r2SCAN meta-GGA gives RuNiV2 (P4/mmm) a largest sphere-integrated spin magnetic moment of 0.55 Bohr magnetons.
r2SCAN+U predicts that MgCoO3 (P-1) has a largest sphere-integrated spin magnetic moment of 0.93 Bohr magnetons.
r2SCAN meta-GGA gives Ru2MnTa (Fm-3m) a largest sphere-integrated spin magnetic moment of 3.83 Bohr magnetons.
r2SCAN meta-GGA gives CuLiF5 (C2/c) a largest sphere-integrated spin magnetic moment of 0.39 Bohr magnetons, a splitting between spin-up and spin-down bands averaged over the top 1 eV of filled states of 0.007 eV, a mean spin-splitting energy over the first 1 eV of the unoccupied bands of 0.008 eV and an altermagnetic stabilisation energy, min E_other − min E_AM of -0.1 meV per magnetic atom.
r2SCAN meta-GGA gives Al2CuIr2FeTi2 (P-4m2) a largest sphere-integrated spin magnetic moment of 1.91 Bohr magnetons.
r2SCAN meta-GGA gives InCo2Gd (Pmma) a largest sphere-integrated spin magnetic moment of 7.15 Bohr magnetons and an altermagnetic stabilisation energy, min E_other − min E_AM of -180 meV per magnetic atom.
r2SCAN+rVV10 predicts that ScCeBa3S6 (R-3c) has a largest sphere-integrated spin magnetic moment of 0.97 Bohr magnetons.
r2SCAN meta-GGA gives Gadox (Gd2O2S) a largest sphere-integrated spin magnetic moment of 6.86 Bohr magnetons. As measured, it has an ordered moment of 6.78 μB (powder, for Gd, 1.8 K, magnetisation plateau above 12 T).
r2SCAN+U gives MoWGaO6 (Pc) a largest sphere-integrated spin magnetic moment of 1.11 Bohr magnetons, a splitting between spin-up and spin-down bands averaged over the top 1 eV of filled states of 0.034 eV, a mean spin-splitting energy over the first 1 eV of the unoccupied bands of 0.083 eV and an altermagnetic stabilisation energy, min E_other − min E_AM of 10 meV per magnetic atom.
r2SCAN meta-GGA gives Na2Ti2As2O (I4/mmm) a largest sphere-integrated spin magnetic moment of 0.49 Bohr magnetons and an altermagnetic stabilisation energy, min E_other − min E_AM of -32 meV per magnetic atom.
r2SCAN+rVV10 predicts that FeSe2F2 (Cmmm) has a largest sphere-integrated spin magnetic moment of 3.46 Bohr magnetons, a splitting between spin-up and spin-down bands averaged over the top 1 eV of filled states of 0.041 eV, a mean spin-splitting energy over the first 1 eV of the unoccupied bands of 0.018 eV, a maximum spin polarisation of the current of 6 % and an altermagnetic stabilisation energy, min E_other − min E_AM of 6.6 meV per magnetic atom.
r2SCAN+rVV10 gives PaOCl (R-3m) a largest sphere-integrated spin magnetic moment of 0.82 Bohr magnetons.
r2SCAN meta-GGA gives CrTi2Ge6 (C222) a largest sphere-integrated spin magnetic moment of 2.66 Bohr magnetons.
r2SCAN+U predicts that W2FeLi4SbO12 (P1) has a largest sphere-integrated spin magnetic moment of 3.96 Bohr magnetons.
r2SCAN meta-GGA predicts that Co2BaGe2 (I4/mmm) has a largest sphere-integrated spin magnetic moment of 1.30 Bohr magnetons.
r2SCAN meta-GGA gives SnCrMg14 (Amm2) a largest sphere-integrated spin magnetic moment of 4.08 Bohr magnetons.
r2SCAN+U+rVV10 predicts that CrNaK2Cl6 (Fm-3m) has a largest sphere-integrated spin magnetic moment of 2.72 Bohr magnetons.
r2SCAN meta-GGA gives CuAl2-type iron distannide a largest sphere-integrated spin magnetic moment of 2.50 Bohr magnetons. Measurements on it find an ordered moment of 1.7 μB (for Fe, at 5 K).
r2SCAN+U predicts that NpK2I4Cl2 (C2/m) has a largest sphere-integrated spin magnetic moment of 2.95 Bohr magnetons.
r2SCAN meta-GGA predicts that AlMn8Zr3 (P3m1) has a largest sphere-integrated spin magnetic moment of 3.24 Bohr magnetons.
r2SCAN meta-GGA predicts that Mn2Ir5ZnB2 (P4/mbm) has a largest sphere-integrated spin magnetic moment of 3.99 Bohr magnetons and an altermagnetic stabilisation energy, min E_other − min E_AM of -29 meV per magnetic atom.
r2SCAN meta-GGA gives CoLa5Ge2 (Pnma) a largest sphere-integrated spin magnetic moment of 0.32 Bohr magnetons.
r2SCAN+U predicts that CrGaNiO4 (P4122) has a largest sphere-integrated spin magnetic moment of 2.43 Bohr magnetons and an altermagnetic stabilisation energy, min E_other − min E_AM of -3.0 meV per magnetic atom.
r2SCAN+U gives FeSrF5 (P21/c) a largest sphere-integrated spin magnetic moment of 4.03 Bohr magnetons, a splitting between spin-up and spin-down bands averaged over the top 1 eV of filled states of 0.004 eV and a mean spin-splitting energy over the first 1 eV of the unoccupied bands of 0.001 eV.
r2SCAN meta-GGA gives CsCl-type ZnMn a largest sphere-integrated spin magnetic moment of 3.82 Bohr magnetons. Experiment gives Mn0.50Zn0.50 (alloy, β1, CsCl type, Pm-3m) an ordered moment of 3.4 μB (for Mn, canted, total Mn moment, neutron diffraction).
r2SCAN meta-GGA predicts that Cs3PtO4 (I4/mmm) has a largest sphere-integrated spin magnetic moment of 0.85 Bohr magnetons.
r2SCAN meta-GGA gives ZnMnLa2C (P4/mmm) a largest sphere-integrated spin magnetic moment of 2.93 Bohr magnetons.
r2SCAN+U gives Ni5SbP6O24 (R3) a largest sphere-integrated spin magnetic moment of 1.84 Bohr magnetons.
r2SCAN meta-GGA gives VRh3Al2 (P4/mmm) a largest sphere-integrated spin magnetic moment of 1.15 Bohr magnetons.
r2SCAN+U predicts that OsNiNa2O6 (P21/c) has a largest sphere-integrated spin magnetic moment of 1.68 Bohr magnetons and an altermagnetic stabilisation energy, min E_other − min E_AM of -28 meV per magnetic atom.
r2SCAN meta-GGA gives Cr2Pd3Pt3 (Pmmm) a largest sphere-integrated spin magnetic moment of 3.34 Bohr magnetons.
r2SCAN+rVV10 gives FeLa (R-3m) a largest sphere-integrated spin magnetic moment of 2.55 Bohr magnetons.